First-principles data

CoAl (P2_13, No. 198)
functional: PET-OMAD-S (machine-learned potential)
remark: without LO-TO splitting
highest Γ-point phonon frequency: 413 cm-1

YAlN2 (I4_1/amd, No. 141), cell parameters taken from YScN2
functional: PET-OMat-S (machine-learned potential)
remark: without LO-TO splitting
highest Γ-point phonon frequency: 480 cm-1

BaCaZr2O6 (P4/mmm, No. 123)
functional: rigid-ion Morse (force field)
remark: without LO-TO splitting
highest Γ-point phonon frequency: 923 cm-1

YSc4N5 (I4/m, No. 87), (110)-plane biaxial strain: -1%
functional: PET-MAD-S 1.6 (machine-learned potential)
remark: without LO-TO splitting
highest Γ-point phonon frequency: 573 cm-1

Sc2InGa3N6 (Cm, No. 8)
functional: MACE-MPA-0 (machine-learned potential)
remark: without LO-TO splitting
highest Γ-point phonon frequency: 614 cm-1

2H-CuInO2 (P63/mmc)
functional: PET-OMAD-S (machine-learned potential)
remark: without LO-TO splitting
highest Γ-point phonon frequency: 705 cm-1
measured: CuInO2 (3-layer polytype, R-3m): highest zone-centre phonon = 678 cm⁻¹ (powder, Raman)

MnP-type PtSi, external pressure of 12 GPa
functional: GGA-PBEsol
remark: without LO-TO splitting
highest Γ-point phonon frequency: 431 cm-1

SiC (Amm2, No. 38), (001)-plane biaxial strain: +1%
functional: Tersoff (force field)
remark: doubtful: the result may have an error that comes from the set-up or the analysis; without LO-TO splitting
highest Γ-point phonon frequency: 1614 cm-1
measured: unstrained SiC (3C (zinc blende), F-43m): highest zone-centre phonon = 797.5 cm⁻¹ (292 K, FTIR reflectance)

In3GaTe4 (I-42m, No. 121)
functional: PET-MAD-S 1.6 (machine-learned potential)
remark: without LO-TO splitting
highest Γ-point phonon frequency: 207 cm-1

InAlSb2 (P-4m2, No. 115), [001]–[110] shear strain: +1.5%
functional: LDA
remark: without LO-TO splitting
highest Γ-point phonon frequency: 312 cm-1

In3GaSbAs3 (Pm, No. 6)
functional: PET-OMAD-S (machine-learned potential)
remark: without LO-TO splitting
highest Γ-point phonon frequency: 230 cm-1

In3GaTeSe3 (Pm, No. 6)
functional: PBE+D3(BJ)
remark: without LO-TO splitting
highest Γ-point phonon frequency: 248 cm-1